Computed values

Calculations on a tetragonal FeRuLaP<sub>2</sub>(100) slab (space group No. 119) (t<sub>film</sub> = 3.9 Å) with PBEsol yield a magnetization M of 0.3 Bohr magnetons per atom.
With r2SCAN, we obtain for a monoclinic Co<sub>2</sub>Ir<sub>3</sub>W(110) slab (space group No. 12) (t<sub>film</sub> = 7.6 Å) a magnetization M of 0.7 Bohr magnetons per atom.
Calculations on tetragonal Co<sub>3</sub>PtIr<sub>2</sub> (space group No. 123) with PBEsol yield a magnetization M of 0.6 Bohr magnetons per atom.
With optB88-vdW, we obtain for orthorhombic SRO (space group No. 74) a magnetization M of 0.3 Bohr magnetons per atom. Measurements on SrRuO3 (orthorhombic perovskite, Pnma) find a saturation moment per atom of 0.32 μB (single crystal, magnetization).
With PBEsol+SOC, we obtain for tetragonal Ir<sub>4</sub>Mn (space group No. 87) (remark: not the ground state) a magnetization M of 0.5 Bohr magnetons per atom.
With r2SCAN, we obtain for a hexagonal MnSr<sub>3</sub>N<sub>3</sub>(0001) slab (space group No. 176) (t<sub>film</sub> = 13.0 Å) a magnetization M of 0.3 Bohr magnetons per atom.
Calculations on a tetragonal NiCo<sub>4</sub>Fe<sub>5</sub>(110) slab (space group No. 83) (t<sub>film</sub> = 8.8 Å) with PBEsol yield a magnetization M of 2.2 Bohr magnetons per atom.
With r2SCAN, we obtain for FeIr2Ni (space group I-4m2) a magnetization M of 1.0 Bohr magnetons per atom.
With PBEsol+U, we obtain for monoclinic Cr<sub>3</sub>Rb<sub>2</sub>CsSe<sub>6</sub> (space group No. 8) a magnetization M of 0.8 Bohr magnetons per atom.
Calculations on the (100) surface of V2Pd3 (space group Cmcm) (13.5 Å film) with MS-B86bl yield a magnetization M of 0.7 Bohr magnetons per atom.
Calculations on V4Co3Os (space group Im-3m) with OFR2 yield a magnetization M of 0.8 Bohr magnetons per atom.
With HSE06, we obtain for Fe2TlSe2 (space group I4/mmm) a magnetization M of 1.4 Bohr magnetons per atom.
With HISS, we obtain for a cubic CrAsTe(001) slab (space group No. 198) (t<sub>film</sub> = 6.3 Å) a magnetization M of 1.0 Bohr magnetons per atom.
With PBEsol, we obtain for hexagonal RuNi<sub>7</sub> (space group No. 187) a magnetization M of 0.5 Bohr magnetons per atom.
Calculations on a hexagonal Au<sub>2</sub>U(10-10) slab (space group No. 191) (t<sub>film</sub> = 12.4 Å) with rVV10 (remark: not the ground state) yield a magnetization M of 1.0 Bohr magnetons per atom.
With r2SCAN, we obtain for a rhombohedral Ni<sub>3</sub>Pd<sub>2</sub>Co<sub>2</sub>(11-20) slab (space group No. 160) (t<sub>film</sub> = 3.9 Å) a magnetization M of 1.1 Bohr magnetons per atom.
Calculations on tetragonal CuPtCo (space group No. 107) with r2SCAN yield a magnetization M of 0.8 Bohr magnetons per atom.
With optPBE-vdW, we obtain for an orthorhombic Co<sub>3</sub>Mo(100) slab (space group No. 59) (t<sub>film</sub> = 4.0 Å) a magnetization M of 0.6 Bohr magnetons per atom.
Calculations on NiAgCu3 (space group R3m) with PBEsol yield a magnetization M of 0.0 Bohr magnetons per atom.
Calculations on an AuCu3-type Sn<sub>3</sub>U(111) slab (t<sub>film</sub> = 5.2 Å) with r2SCAN (remark: not the ground state; doubtful) yield a magnetization M of 0.8 Bohr magnetons per atom.
With r2SCAN, we obtain for cubic CoMn<sub>3</sub>Se<sub>4</sub> (space group No. 215) (remark: not the ground state) a magnetization M of 1.9 Bohr magnetons per atom.
Calculations on the (110) surface of CoCu3Al4 (space group P4/mmm) (8.2 Å film) with r²SCAN+rVV10 yield a magnetization M of 0.1 Bohr magnetons per atom.
Calculations on a cubic V<sub>4</sub>MgS<sub>8</sub>(001) slab (space group No. 216) (t<sub>film</sub> = 4.9 Å) with HSE06 yield a magnetization M of 0.5 Bohr magnetons per atom.
With r2SCAN, we obtain for a tetragonal NiFe<sub>3</sub>Mn(100) slab (space group No. 107) (t<sub>film</sub> = 9.7 Å) a magnetization M of 2.6 Bohr magnetons per atom.